| Compound | Symmetry | Case | Method | Remark | V/N [A^3/atom] | measured |
|---|---|---|---|---|---|---|
| trigonal Sn$_{2}$PbSi | #156 | at 3 GPa | BEEF-vdW | - | 32.2 | - |
| monoclinic CaPdBr$_{5}$ | #15 | - | HSE06 hybrid DFT | - | 31.2 | - |
| RbHI2 | I4/mcm | - | DFT (PBEsol) | - | 36.6 | - |
| tetragonal W$_{8}$Hg | #139 | +3.6% uniaxial strain along [001] | SG4 | - | 16.4 | - |
| Sr2CaInN | P4/mmm | - | DFT (PBEsol) | - | 26.8 | - |
| tetragonal RbAuC$_{2}$ | #131 | - | TPSS | - | 28.9 | - |
| rhombohedral Ge$_{4}$STe$_{3}$ | #166 | - | DFT-LDA | - | 23.6 | - |
| tetragonal Gd$_{3}$HfO | #115 | - | MACE-MPA-0 (machine-learned potential) | - | 23.1 | - |
| MoSiGe | P3212 | - | r2SCAN meta-GGA | - | 14.1 | - |
| trigonal Mg$_{2}$Zn$_{2}$S$_{3}$Te | #156 | at 6 GPa | PET-MAD-S 1.6 (machine-learned potential) | - | 21.4 | - |
| hexagonal AlZrSiN | #186 | - | MACE-MPA-0 (machine-learned potential) | doubtful: it relaxed to a cell whose proportions differ from the given one's by over 8% | 14.0 | - |
| hexagonal YPd$_{2}$Al | #194 | - | PET-OMAD-S (machine-learned potential) | - | 18.2 | - |
| orthorhombic Lu$_{2}$AlSi$_{2}$ | #71 | - | HSE06 hybrid DFT | - | 19.1 | volume 19.07 Å³/atom (diffraction) |
| Na2Pt2P2S7O | Cm | - | WC | - | 21.6 | - |
| hexagonal YMoC$_{2}$ | #194 | - | SG4 | - | 12.2 | - |
| tetragonal FeCo$_{3}$Sn$_{8}$ | #89 | - | PET-OMat-S (machine-learned potential) | - | 18.7 | - |
| rhombohedral Mg$_{5}$ZnS$_{3}$Se$_{3}$ | #146 | - | MACE-MPA-0 (machine-learned potential) | - | 24.6 | - |
| wurtzite BP | #186 | -2.4% uniaxial strain along [0001] | GFN1-xTB (tight binding) | - | 11.8 | unstrained BP (F-43m): volume 11.68 Å³/atom (diffraction) |
| trigonal Ga$_{7}$AlN$_{5}$As$_{3}$ | #156 | -4.5% biaxial strain in the (0001) plane | DFT (PBEsol) | - | 14.0 | - |
| tetragonal HfSc$_{3}$Ta$_{4}$Ga$_{4}$ | #107 | - | HSE06 hybrid DFT | - | 19.3 | - |
| orthorhombic MnFeNi | #44 | - | SevenNet-0 (machine-learned potential) | - | 11.0 | - |
| Al2GeS | I-42d | -1% biaxial strain in the (110) plane | SevenNet-l3i5 (machine-learned potential) | - | 22.6 | - |
| Hf6SeS5 | P-62m | - | HSE06 hybrid DFT | - | 17.2 | - |
| orthorhombic Sc$_{3}$Pt$_{2}$Al | #71 | -1% biaxial strain in the (001) plane | MACE-MPA-0 (machine-learned potential) | - | 19.0 | - |
| L12 TaRh$_{3}$ | - | - | DFT-LDA | - | 14.0 | volume 14.38 Å³/atom (diffraction) |
| MgTi2Ir3 | P4/mmm | - | SevenNet-l3i5 (machine-learned potential) | - | 15.4 | - |
| triclinic CsTaOBrF$_{3}$ | #1 | - | vdW-DF3-opt1 | - | 21.7 | - |
| orthorhombic Ag$_{2}$HgSnSe$_{2}$Te$_{2}$ | #42 | - | DFT-LDA | - | 29.4 | - |
| TiPt4Al3 | I4/mmm | - | DFT (PBEsol) | - | 14.7 | - |
| orthorhombic ScMgAl | #74 | - | MS2 | - | 20.3 | - |
| Al3PO7 | R3m | - | PET-OMat-S (machine-learned potential) | - | 10.4 | - |
| orthorhombic NbWAl | #63 | - | DFT (PBEsol) | - | 16.1 | - |